molybdic oxide [P6₃, No. 173] by r²SCAN+SOC → cell volume per atom 12.2 A^3/atom; vs experiment: MoO3 (Pnma): volume 12.69 Å³/atom (diffraction)
As1 Ga1 In5 P1 Sb4 [Cm, No. 8], -0.5% [100] uniaxial strain by r2SCAN meta-GGA → cell volume per atom 31.2 A^3/atom
Ag1 Ca1 Mg1 Y1 [F4̄3m, No. 216], +3.6% [110] uniaxial strain by PET-OMat-S (machine-learned potential) → lowest ω_opt(Γ) (< 0 if imaginary) 54.54 1/cm
Al1 In1 P2 [I4̄2d, No. 122], (001) in-plane biaxial strain of -3% by PET-OMat-S (machine-learned potential) → lowest ω_opt(Γ) (< 0 if imaginary) 78.36 1/cm
Al3 Cu1 Ni2 [Imma, No. 74] by GGA-PBEsol → bulk elastic modulus 135 GPa
MgNb2B6 [P6/mmm] by GGA-PBEsol (remark: without LO-TO splitting) → maximum zone-center phonon frequency (no LO-TO splitting) 874 1/cm
Cs3K3BrCl2I3 [Cm] by EV93 (remark: doubtful) → directional harmonic mean hole mass ⟨1/m_h*⟩⁻¹ 1.918 m₀
Al3 As1 In1 P3 [Pmm2, No. 25], at 1.5 GPa by GGA-PBEsol → ε(0) 11.4
Ag1 In1 Zr2 [P4/mmm, No. 123] by WC → DOS near E_F (about ±0.2 eV) 0.779 states/eV per atom, ⟨v_F⟩ 3.678 10⁵ m/s
Al3 As3 In2 P2 [Imm2, No. 44], at 8 GPa by GGA-PBEsol (remark: doubtful) → ε(0) 11.8
Ni1 Pt1 V6 [Pm3̄, No. 200] by GGA-PBEsol (remark: doubtful) → electron-phonon resistivity at 300 K 121.6 μΩ cm
As4 Ga5 N1 [Imm2, No. 44] by GGA-PBEsol → isotropic aggregate V_S 2.897 km s⁻¹, elastic-constant Debye temperature T_D 353.3 K
Ca1 N4 Si2 Zn1 [I4̄, No. 82] by GGA-PBEsol → ε(0) 12.3
Re1 S3 Se1 Sn1 [P3m1, No. 156] by HSE06+D3(BJ) → DOS near E_F (about ±0.2 eV) 0.287 states/eV per atom
Cu2 Fe1 Ga4 [I4/mmm, No. 139] by r2SCAN meta-GGA → lattice parameter a 4.027 Å, lattice constant c 11.96 Å, theoretical density 7.910 g/cc, ⟨d_NN⟩ 2.445 Å, minimum first-shell distance around Ga 2.416 Å, first-shell Ga bond distance (max.) 2.847 Å
Cs1 H6 Ir1 K1 Rb1 [F4̄3m, No. 216] by RPA@r²SCAN → E_form -0.37 eV/atom